Simulation summary

Calculations on tetragonal InSe (space group I4/mcm, No. 140) with r²SCAN+SOC (remark: without LO-TO splitting) yield a maximum zone-center phonon frequency (no LO-TO splitting) of 234 1/cm. Measurements on InSe (γ (3R), R3m) find a highest zone-centre phonon of 225 cm⁻¹ (single crystal, A1 nonpolar mode, Raman scattering).
With PBE+D3, we obtain for zinc-blende GaSb (space group F-43m) (+0.8% uniaxial strain along [001]) (remark: without LO-TO splitting) a maximum zone-center phonon frequency (no LO-TO splitting) of 214 1/cm. In experiments on GaSb (F-43m), the highest zone-centre phonon is 226 cm⁻¹ (by Raman scattering, on a bulk sample).
Calculations on orthorhombic TaNb4 (space group Fmmm, No. 69) with PET-OMat-S (machine-learned potential) (remark: without LO-TO splitting) yield a maximum zone-center phonon frequency (no LO-TO splitting) of 167 1/cm.
Calculations on hexagonal Hf6BSn2 (space group P-62m, No. 189) with PET-OMat-S (machine-learned potential) (remark: without LO-TO splitting) yield a maximum zone-center phonon frequency (no LO-TO splitting) of 491 1/cm.
With GFN1-xTB (tight binding), we obtain for monoclinic BiGa2AlP4 (space group Pm, No. 6) (remark: without LO-TO splitting) a maximum zone-center phonon frequency (no LO-TO splitting) of 401 1/cm.
With PET-OMat-S (machine-learned potential), we obtain for tetragonal TiVO4 (space group I-4m2, No. 119) (remark: without LO-TO splitting) a maximum zone-center phonon frequency (no LO-TO splitting) of 594 1/cm.
Calculations on tetragonal Ba2ZnN2 (space group I4/mmm, No. 139) (-3% (100) biaxial strain) with MACE-MPA-0 (machine-learned potential) (remark: without LO-TO splitting) yield a maximum zone-center phonon frequency (no LO-TO splitting) of 688 1/cm.
With CHGNet 0.3.0 (machine-learned potential), we obtain for FeAl (space group Pm-3m) (+1.2% biaxial strain in the (001) plane) (remark: without LO-TO splitting) a maximum zone-center phonon frequency (no LO-TO splitting) of 250 1/cm.
Calculations on trigonal InGa2As3 (space group P3m1, No. 156) (+1.6% (10-10) biaxial strain) with DFT (r2SCAN) (remark: without LO-TO splitting) yield a maximum zone-center phonon frequency (no LO-TO splitting) of 249 1/cm.
With DFT-PBE, we obtain for rhombohedral Li2TaSbO6 (space group R-3, No. 148) (remark: without LO-TO splitting) a maximum zone-center phonon frequency (no LO-TO splitting) of 823 1/cm.
Calculations on cubic Ni2MnHg (space group Fm-3m, No. 225) (at the lattice parameters of Ni2MnIn) with PET-OMat-S (machine-learned potential) (remark: without LO-TO splitting) yield a maximum zone-center phonon frequency (no LO-TO splitting) of 213 1/cm.
With MACE-MPA-0 (machine-learned potential), we obtain for Pb2GeSiO8 (space group Cmm2) (remark: without LO-TO splitting) a maximum zone-center phonon frequency (no LO-TO splitting) of 697 1/cm.